{"compound": "Zn4S3Se", "space_group": "Pmc21", "system": "substitutional B impurity at the Zn site (site 2 of 4), sublattice concentration 1/16", "method": "DFT (r2SCAN)", "a [Å]": 3.841, "lattice constant b [Å]": 6.664, "cell parameter along the c axis [Å]": 12.41, "avg. dopant–NN distance (4 neighbors) [Å]": 2.010, "relative variation of the volume per atom [%]": -2.389}
{"compound": "cubic Sn2La6NO", "space_group": "Fm-3m", "system": "bismuth substituting for tin (Bi_Sn), substituted fraction x = 1/8", "method": "DFT (r2SCAN)", "a [Å]": 10.17, "avg. dopant–NN distance (12 neighbors) [Å]": 3.625, "relative variation of the volume per atom [%]": 0.125}
{"compound": "hexagonal Co5FeGe3", "space_group": "P6_3/mcm", "method": "DFT (r2SCAN)", "a [Å]": 7.037, "cell parameter along the c axis [Å]": 4.910}
{"compound": "rhombohedral SnB2TiO6", "space_group": "R-3", "system": "tantalum substituting for titanium (Ta_Ti), substituted fraction x = 1/4", "method": "DFT (r2SCAN)", "remark": "doubtful: the cells may differ in a second way, such as a distortion that only some of them made, so their differences needn't come from the stated change", "a [Å]": 4.938, "cell parameter along the c axis [Å]": 16.72, "relative variation of the volume per atom [%]": 5.898}
{"compound": "rhombohedral Sn2Ge2STe3", "space_group": "R3m", "method": "DFT (r2SCAN)", "a [Å]": 4.233, "cell parameter along the c axis [Å]": 44.39}
{"compound": "tetragonal GaNi2Si", "space_group": "P4/mmm", "system": "zinc substituting for nickel (Zn_Ni), substituted fraction x = 1/16", "method": "DFT (r2SCAN)", "a [Å]": 2.813, "cell parameter along the c axis [Å]": 5.867, "avg. dopant–NN distance (13 neighbors) [Å]": 2.631, "relative variation of the volume per atom [%]": 1.731}
{"compound": "monoclinic Sr3Li4Si2N6", "space_group": "C2/m", "method": "DFT (r2SCAN)", "a [Å]": 6.118, "lattice constant b [Å]": 9.647, "cell parameter along the c axis [Å]": 6.193, "measured": "a = 6.127 Å (single crystal, 200 K, single-crystal X-ray diffraction, on the paper's own axes)"}
{"compound": "hexagonal Ni2PdCo", "space_group": "P-6m2", "method": "DFT (r2SCAN)", "a [Å]": 2.578, "cell parameter along the c axis [Å]": 8.252}
{"compound": "monoclinic hafnium triselenide", "space_group": "P2_1/m", "system": "germanium substituting for selenium (Ge_Se) (site 1 of 3), substituted fraction x = 1/24", "method": "r2SCAN+rVV10", "a [Å]": 5.287, "lattice constant b [Å]": 3.699, "cell parameter along the c axis [Å]": 9.441, "mean dopant–nearest-neighbour distance [Å]": 2.376, "relative variation of the volume per atom [%]": -2.932}
{"compound": "rock salt tantalum carbide", "space_group": "Fm-3m", "system": "magnesium substituting for tantalum (Mg_Ta), substituted fraction x = 1/16", "method": "DFT (r2SCAN)", "a [Å]": 4.461, "avg. dopant–NN distance (6 neighbors) [Å]": 2.244, "relative variation of the volume per atom [%]": -0.062}
{"compound": "monoclinic InSc5YN7", "space_group": "Cm", "system": "sulfur substituting for nitrogen (S_N) (site 3 of 7), substituted fraction x = 1/28", "method": "DFT (r2SCAN)", "a [Å]": 10.30, "lattice constant b [Å]": 4.615, "cell parameter along the c axis [Å]": 7.296, "avg. dopant–NN distance (6 neighbors) [Å]": 2.482, "relative variation of the volume per atom [%]": 1.780}
{"compound": "BaZnIn", "space_group": "C2/m", "method": "DFT (r2SCAN)", "a [Å]": 11.64, "lattice constant b [Å]": 5.053, "cell parameter along the c axis [Å]": 8.282}